DFT results

Crystal  Symmetry  System  Method  Remark  Result  measured
NbCoGe  P4/nmm  -  MACE-MPA-0 (machine-learned potential)  -  single-crystal elastic constant C44 45.55 GPa; isotropic Poisson ratio (VRH) 0.360; isotropic aggregate V_P 5.535 km/s; S-wave velocity of the polycrystalline material 2.585 km/s; Debye characteristic temperature from elastic data 355.6 K  -
CdZn5S3Se3  P3m1  -  Stillinger-Weber (force field)  -  single-crystal elastic constant C44 33.90 GPa; isotropic Poisson ratio (VRH) 0.298; isotropic aggregate V_P 4.999 km/s; S-wave velocity of the polycrystalline material 2.681 km/s; Debye characteristic temperature from elastic data 317.2 K  -
Cd4SSe2Te  I-42m  -  PET-OMat-S (machine-learned potential)  -  single-crystal elastic constant C44 21.73 GPa; isotropic Poisson ratio (VRH) 0.348; isotropic aggregate V_P 3.495 km/s; S-wave velocity of the polycrystalline material 1.687 km/s; Debye characteristic temperature from elastic data 180.9 K  -
InGa5AlSb7  R3m  -  PET-MAD-S 1.6 (machine-learned potential)  -  single-crystal elastic constant C44 23.01 GPa; isotropic Poisson ratio (VRH) 0.266; H_V (empirical estimate) 3.965 GPa; isotropic aggregate V_P 3.929 km/s; S-wave velocity of the polycrystalline material 2.218 km/s; Debye characteristic temperature from elastic data 236.8 K  -
KNaHfF6  P312  -  SevenNet-0 (machine-learned potential)  -  single-crystal elastic constant C44 10.83 GPa; isotropic Poisson ratio (VRH) 0.306; isotropic aggregate V_P 3.063 km/s; S-wave velocity of the polycrystalline material 1.619 km/s; Debye characteristic temperature from elastic data 205.0 K  -
Hf2Mn3Fe  R-3m  -  SevenNet-l3i5 (machine-learned potential)  -  single-crystal elastic constant C44 29.94 GPa; isotropic Poisson ratio (VRH) 0.402; isotropic aggregate V_P 4.202 km/s; S-wave velocity of the polycrystalline material 1.700 km/s; Debye characteristic temperature from elastic data 235.9 K  -
K2SrGeCl6  R3  -  MACE-MPA-0 (machine-learned potential)  -  single-crystal elastic constant C44 11.35 GPa; isotropic Poisson ratio (VRH) 0.322; isotropic aggregate V_P 3.834 km/s; S-wave velocity of the polycrystalline material 1.965 km/s; Debye characteristic temperature from elastic data 206.7 K  -
MgHfIrAl  F-43m  -  PBEsol  -  single-crystal elastic constant C44 113.0 GPa; median of the optical transition energies 3.313 eV; isotropic Poisson ratio (VRH) 0.310; isotropic aggregate V_P 4.779 km/s; S-wave velocity of the polycrystalline material 2.510 km/s; Debye characteristic temperature from elastic data 331.0 K  -
AgCuAl2Te4  I-42m  -  PET-OMat-S+D3(BJ) (machine-learned potential)  -  single-crystal elastic constant C44 22.38 GPa; isotropic Poisson ratio (VRH) 0.357; isotropic aggregate V_P 3.750 km/s; S-wave velocity of the polycrystalline material 1.767 km/s; Debye characteristic temperature from elastic data 194.1 K  -
Fe (elemental iron)  Fm-3m  pressure: 7.5 GPa  LDA  doubtful  single-crystal elastic constant C44 295.7 GPa; isotropic Poisson ratio (VRH) 0.265; isotropic aggregate V_P 8.187 km/s; S-wave velocity of the polycrystalline material 4.630 km/s; Debye characteristic temperature from elastic data 725.6 K  Fe (Im-3m) at ambient pressure: longitudinal speed of sound = 5.95 km/s (polycrystal, 295 K), transverse speed of sound = 3224 m/s (293 K, soft iron), Debye temperature = 467 K (bulk Fe, approximate value); Fe (α, Im-3m) at ambient pressure: Poisson's ratio = 0.29 (298 K)
LiBaBi  P-6m2  -  PET-MAD-S 1.6 (machine-learned potential)  -  single-crystal elastic constant C44 15.99 GPa; isotropic Poisson ratio (VRH) 0.186; isotropic aggregate V_P 2.952 km/s; S-wave velocity of the polycrystalline material 1.833 km/s; Debye characteristic temperature from elastic data 186.0 K  -
CdGaSbSe  R3m  -  PBEsol  -  single-crystal elastic constant C44 19.77 GPa; isotropic Poisson ratio (VRH) 0.302; isotropic aggregate V_P 3.847 km/s; S-wave velocity of the polycrystalline material 2.050 km/s; Debye characteristic temperature from elastic data 223.6 K  -
LiMgRhH6  F-43m  -  PBEsol  -  single-crystal elastic constant C44 45.66 GPa; isotropic Poisson ratio (VRH) 0.214; isotropic aggregate V_P 5.870 km/s; S-wave velocity of the polycrystalline material 3.543 km/s; Debye characteristic temperature from elastic data 589.9 K  -
Ir2ZnAl  P4/mmm  -  SevenNet-0 (machine-learned potential)  -  single-crystal elastic constant C44 54.14 GPa; isotropic Poisson ratio (VRH) 0.431; isotropic aggregate V_P 4.507 km/s; S-wave velocity of the polycrystalline material 1.566 km/s; Debye characteristic temperature from elastic data 219.2 K  -
HfTiMoZn  F-43m  -  HSE06  -  single-crystal elastic constant C44 45.87 GPa; isotropic Poisson ratio (VRH) 0.367; isotropic aggregate V_P 4.669 km/s; S-wave velocity of the polycrystalline material 2.140 km/s; Debye characteristic temperature from elastic data 279.8 K  -
chalcopyrite magnesium silicon arsenide  -  -  PBEsol  -  single-crystal elastic constant C44 40.95 GPa; isotropic Poisson ratio (VRH) 0.311; isotropic aggregate V_P 5.239 km/s; S-wave velocity of the polycrystalline material 2.742 km/s; Debye characteristic temperature from elastic data 319.4 K  -
ScNb2B6  P6/mmm  -  PET-OMAD-S (machine-learned potential)  -  single-crystal elastic constant C44 228.1 GPa; isotropic Poisson ratio (VRH) 0.168; isotropic aggregate V_P 9.207 km/s; S-wave velocity of the polycrystalline material 5.818 km/s; Debye characteristic temperature from elastic data 909.2 K  -
LaFe2In2B  P4/mmm  -  PET-OMat-S (machine-learned potential)  -  single-crystal elastic constant C44 76.95 GPa; isotropic Poisson ratio (VRH) 0.203; isotropic aggregate V_P 4.790 km/s; S-wave velocity of the polycrystalline material 2.924 km/s; Debye characteristic temperature from elastic data 369.6 K  -
HfTiZn2  P4mm  -  PET-MAD-S 1.6 (machine-learned potential)  -  single-crystal elastic constant C44 78.06 GPa; isotropic Poisson ratio (VRH) 0.269; isotropic aggregate V_P 4.326 km/s; S-wave velocity of the polycrystalline material 2.434 km/s; Debye characteristic temperature from elastic data 314.7 K  -
Ag9Li  P4/mmm  -  PET-OMat-S (machine-learned potential)  -  single-crystal elastic constant C44 35.68 GPa; isotropic Poisson ratio (VRH) 0.368; isotropic aggregate V_P 3.261 km/s; S-wave velocity of the polycrystalline material 1.490 km/s; Debye characteristic temperature from elastic data 192.7 K  -
Cs2RbPF6  Fm-3m  -  HSE12s+SOC  -  single-crystal elastic constant C44 8.17 GPa; isotropic Poisson ratio (VRH) 0.336; isotropic aggregate V_P 3.486 km/s; S-wave velocity of the polycrystalline material 1.732 km/s; Debye characteristic temperature from elastic data 212.3 K  -
TaCoGe  P63mc  -  HSE06  -  single-crystal elastic constant C44 116.0 GPa; isotropic Poisson ratio (VRH) 0.271; isotropic aggregate V_P 5.358 km/s; S-wave velocity of the polycrystalline material 3.003 km/s; Debye characteristic temperature from elastic data 410.9 K  -
Ta2W2Cu  I4/mmm  -  MACE-MPA-0 (machine-learned potential)  -  single-crystal elastic constant C44 84.62 GPa; isotropic Poisson ratio (VRH) 0.345; isotropic aggregate V_P 4.567 km/s; S-wave velocity of the polycrystalline material 2.222 km/s; Debye characteristic temperature from elastic data 293.2 K  -
Nb2WTiC4  P3m1  -  PET-OMat-S (machine-learned potential)  doubtful: the cell is unstable against strain in DFT  single-crystal elastic constant C44 47.15 GPa; isotropic Poisson ratio (VRH) 0.335; isotropic aggregate V_P 6.874 km/s; S-wave velocity of the polycrystalline material 3.421 km/s; Debye characteristic temperature from elastic data 511.2 K  -